Compound, Space group, Case, Method, Result, experiment
Ni7O8, Fm-3m, "u: 7.0, double counting: following, kelvin: 1200", "PBEsol+DMFT at 1200 K with U = 7 eV and no U on the anions, paramagnetic", DMFT-calculated electronic gap of the paramagnet 0.0 eV; largest long-lived local moment along one axis in paramagnetic DMFT 1.7 Bohr magnetons; largest single-axis instantaneous local moment from dynamical mean-field theory 1.82 Bohr magnetons, -
Co9H, I4/mmm, "double counting: fixed, kelvin: 600", "PBEsol+DMFT at 600 K with a fixed double counting, paramagnetic", DMFT-calculated electronic gap of the paramagnet 0.0 eV; DMFT mass enhancement 1/Z 2.3; DMFT-calculated electronic heat capacity coefficient per f.u. 133.8 mJ/(mol K²); largest long-lived local moment along one axis in paramagnetic DMFT 0.8 Bohr magnetons; largest single-axis instantaneous local moment from dynamical mean-field theory 1.65 Bohr magnetons, -
Mn2Co4InSb, P4/mmm, "double counting: fixed, kelvin: 1200", "PBEsol+DMFT at 1200 K with a fixed double counting, paramagnetic", DMFT-calculated electronic gap of the paramagnet 0.0 eV; largest long-lived local moment along one axis in paramagnetic DMFT 3.5 Bohr magnetons; largest single-axis instantaneous local moment from dynamical mean-field theory 3.64 Bohr magnetons, -
ThFeCo2Ni2, Cmmm, "double counting: fixed, kelvin: 600", "PBEsol+DMFT at 600 K with a fixed double counting, paramagnetic", DMFT-calculated electronic gap of the paramagnet 0.0 eV; largest long-lived local moment along one axis in paramagnetic DMFT 2.0 Bohr magnetons; largest single-axis instantaneous local moment from dynamical mean-field theory 2.45 Bohr magnetons, -
FeBr2, C2/m, "u: 6.1, double counting: following, kelvin: 600", "PBEsol+DMFT at 600 K with U = 6.1 eV, paramagnetic", DMFT-calculated electronic gap of the paramagnet 3.0 eV; largest long-lived local moment along one axis in paramagnetic DMFT 3.9 Bohr magnetons; largest single-axis instantaneous local moment from dynamical mean-field theory 3.88 Bohr magnetons, -
LuCoSn, Pnma, -, "PBEsol+DMFT at 600 K with a fixed double counting, paramagnetic", DMFT-calculated electronic gap of the paramagnet 0.0 eV; DMFT mass enhancement 1/Z 1.5; DMFT-calculated electronic heat capacity coefficient per f.u. 7.9 mJ/(mol K²); largest single-axis instantaneous local moment from dynamical mean-field theory 1.46 Bohr magnetons; largest long-lived local moment along one axis in paramagnetic DMFT 0.3 Bohr magnetons, -
Mn2O3, R-3, "double counting: following, kelvin: 600", "PBEsol+DMFT at 600 K, paramagnetic", DMFT-calculated electronic gap of the paramagnet 2.7 eV; largest long-lived local moment along one axis in paramagnetic DMFT 4.8 Bohr magnetons; largest single-axis instantaneous local moment from dynamical mean-field theory 4.81 Bohr magnetons, "Mn2O3 (ζ, perovskite, P-1): band gap = 0.45 eV (direct)"
alpha-Sr2VO4, I4/mmm, "double counting: following, kelvin: 600", "PBEsol+DMFT at 600 K, paramagnetic", DMFT-calculated electronic gap of the paramagnet 0.0 eV; DMFT mass enhancement 1/Z 2.3; DMFT-calculated electronic heat capacity coefficient per f.u. 32.4 mJ/(mol K²); largest long-lived local moment along one axis in paramagnetic DMFT 0.8 Bohr magnetons; largest single-axis instantaneous local moment from dynamical mean-field theory 1.56 Bohr magnetons, "Sr2VO4 (I4/mmm): band gap = 0.2 eV (film, optical conductivity)"